Task: estimate the vdW-DF-cx result for CaY2Se4 (P2/m).
Answer: calculated max. energy gap near E_F 1.101 eV and calculated energy separation between the highest filled and lowest empty states 1.101 eV

Q: What does HISS give for a two-dimensional structure of germanium(II) selenide?
A: The calculated max. energy gap near E_F is 3.261 eV and the calculated energy separation between the highest filled and lowest empty states is 3.261 eV.

Q: What does MACE-MPA-0 (machine-learned potential) give for tetragonal Ti7Cu3Al4 (#99)?
A: The ΔH_f is -0.27 eV atom⁻¹.

Q: What does PBEsol give for Sn3AsTe2 (P-1)?
A: The electronic DOS in a window of about ±0.4 eV centered on the Fermi energy is 0.447 states/eV per atom.

Task: estimate the MVS result for a thin film exposing the (100) face of SrMgAg5 (ca. 7 Å thick, outermost silver exchanged for gold).
Answer: electron work function 4.02 eV

Task: estimate the PBEsol+D3(BJ) result for a (100)-oriented orthorhombic InAl4P2As3 surface (#44) (slab thickness = 8.0 Å).
Answer: calculated VBM–CBM gap 0.92 eV

Task: estimate the r2SCAN result for the (100) surface of Ta4N5 (I4/m) (6.8 Å film).
Answer: electron work function 2.90 eV

Q: What does LDA give for a sheet of Hf2ZrTiTe8?
A: The electronic DOS in a window of about ±0.4 eV centered on the Fermi energy is 0.384 states/eV per atom.

Task: estimate the PBEsol result for substitutional silicon on the gallium site (Si(Ga)) in rhombohedral Mn3GaC (#166) (1/7 substitution).
Answer: electronic DOS in a window of about ±0.4 eV centered on the Fermi energy 0.847 states/eV per atom, spin polarisation of the electronic states near the Fermi level -26.35 %, net spin magnetisation per cell 26.01 μ_B and largest on-site spin moment 1.248 μ_B

Task: estimate the HSE12s result for the (010) surface of MgAgInSe3 (Cm) (4.2 Å film).
Answer: calculated min. direct gap 2.789 eV

Task: estimate the r2SCAN+SOC result for monoclinic AgCu2 (#12).
Answer: electronic DOS in a window of about ±0.4 eV centered on the Fermi energy 0.294 states/eV per atom

Q: What does HSE06 give for a (110)-oriented orthorhombic YTaN2O surface (#26) (slab thickness = 12.5 Å)?
A: The calculated min. direct gap is 3.545 eV.
When bulk YTaN2O (alloy, Pnma) is measured, the band gap is 2.1 eV (diffuse reflectance).

Task: estimate the PBEsol result for a neutral Sc-on-Pd antisite in Sc2PdAg (Fm-3m) (32-atom cell, from the pure elements).
Answer: ΔE_f 2.41 eV

Q: What does PET-OMat-S (machine-learned potential) give for a neutral vacancy on the molybdenum sublattice (V(Mo)) (site 7 of 8) in triclinic Ta3WMo8 (#1) (24-atom supercell, elemental reference states)?
A: The ΔE_f is 3.58 eV.

Q: What does HSE06 give for a thin film exposing the (001) face of calcium fluorotitanate (ca. 8 Å thick, outermost fluorine exchanged for bromine)?
A: The electron affinity is 4.40 eV.

Q: What does r2SCAN give for substitutional sodium on the strontium site (Na(Sr)) in orthorhombic SrAg2S2 (#70) (1/6 substitution)?
A: The substitutional energy is 3.54 eV.